Formula; Symmetry; System; measured; Method; Result
LuYO2I2; Pmma; -; -; HSE06; calculated smallest direct gap 4.48 eV
K2LiAlF6; P6_3mc; -; K2LiAlF6 (high-temperature form, P3m1): density 2.998 g/cm³ (single crystal, X-ray density, X-ray diffraction); r2SCAN0; "calculated smallest direct gap 11.63 eV; theoretical density 3.16 g/cc; energy relative to competing phases -32 meV per atom"
V6Ir6Be2Ge5; P3m1; spin polarization neglected; -; r2SCAN; calculated smallest direct gap 0.41 eV
EuCuScTe3; Cmcm; -; -; HSE06; "calculated smallest direct gap 1.02 eV; theoretical density 6.44 g/cc"
SrCuO2; Cmcm; -; optical gap 1.42 eV (roughly, for light polarised along the Cu–O chains, at 300 K, by optical absorption and photoreflectance, on a single crystal); r2SCAN; calculated smallest direct gap 1.14 eV
K2TcBr6; Fm-3m; -; -; r2SCAN+rVV10; calculated smallest direct gap 1.71 eV
NaMnF4; P2_1/c; -; -; r2SCAN+U+rVV10; calculated smallest direct gap 2.18 eV
NH4H2PO2; Cmme; -; -; PBE; calculated smallest direct gap 5.18 eV
tetragonal LaOCl; -; -; -; r2SCAN+rVV10; calculated smallest direct gap 4.48 eV
BaF2; P21/m; -; BaF2 (fluorite, Fm-3m): smallest direct gap 11.0 eV (single crystal, Γ15-Γ1 interband transition, above exciton peak, reflection spectra); PBE; calculated smallest direct gap 6.42 eV
Cs2AgPdCl5; P4/mmm; -; -; HSE06; calculated smallest direct gap 2.18 eV
In2ZrBr6; P4/mnc; -; -; HSE06; calculated smallest direct gap 2.92 eV
orthorhombic Ga2Se3; Imm2; -; Ga2Se3 (α, sphalerite, F-43m): smallest direct gap 2.1 eV; HSE06; calculated smallest direct gap 1.72 eV
MnFeO3(OH); P2_1; -; -; r2SCAN+U; calculated smallest direct gap 1.32 eV
RbAs3F10; Cm; -; -; r2SCAN; calculated smallest direct gap 4.99 eV
NiMnO2(OH)2; P2_1; -; -; r2SCAN+U; calculated smallest direct gap 1.25 eV